DFT results

1. trigonal Bi5GePt3 in #157: r2SCAN+rVV10 density 12.73 g/cm3, formation energy with respect to competing phases 69 meV per atom, E_coh 4.13 eV per atom, N(EF) 0.398 per eV per atom
2. cubic Ba2PbZn in #225: r2SCAN+rVV10 V/N 36.4 A^3/atom
3. rhombohedral BiNaTe2 in #166: HSEsol computed min. direct gap 1.87 eV, density 6.37 g/cm3, formation energy with respect to competing phases -53 meV per atom
4. tetragonal TaW3 in #123: GGA-PBE density 18.35 g/cm3, E_coh 8.42 eV per atom, N(EF) 0.39 per eV per atom
5. hexagonal CuPdSn in #194: r2SCAN meta-GGA V/N 15.9 A^3/atom
6. orthorhombic As2O3 in #43: r2SCAN+D4 computed bandgap 3.91 eV [experiment: As2O3 (monoclinic, P21/c): band gap 4.0 eV]
7. hexagonal Ga2Pr in #191: GGA-PBE (remark: 4f levels left out) computed bandgap 0.00 eV
8. tetragonal Co7Pd in #123: r2SCAN meta-GGA highest magnetic moment on any atom 2.09 μ_B, μ_0M_s 1.76 T, absolute spin polarisation at the Fermi level 73 %, energy of the lowest non-ferromagnetic order relative to the ferromagnetic state 10 meV per magnetic atom
9. tetragonal Hg2S4Sn in #82: r2SCAN meta-GGA E_form -0.31 eV per atom
10. tetragonal NaTe4Tl3 in #97, element: Na: PBEsol, harmonic PBEsol rms displacement of Na along one axis at 298 K 0.252 Å
11. tetragonal LiO4Re in #82: r2SCAN+rVV10 V/N 21.2 A^3/atom [experiment: LiO4Re (P-1): volume 14.47 Å³/atom (diffraction)]
12. monoclinic Ca2O6PtRh in #12: r2SCAN meta-GGA highest magnetic moment on any atom 0.47 μ_B, μ_0M_s 0.00 T, energy of the lowest non-ferromagnetic order relative to the ferromagnetic state -10 meV per magnetic atom
13. C15 ZrMo2 in Fd-3m: GGA-PBE V/N 18.4 A^3/atom [experiment: volume 18.36 Å³/atom (diffraction)]
14. NaFeSe2 in Pna21: r2SCAN+rVV10 V/N 24.5 A^3/atom
15. rhombohedral F6SiSr in #148: r2SCAN meta-GGA V/N 13.7 A^3/atom
16. monoclinic BC8N in #6: r2SCAN+rVV10 computed band gap of the free-standing monolayer 0.00 eV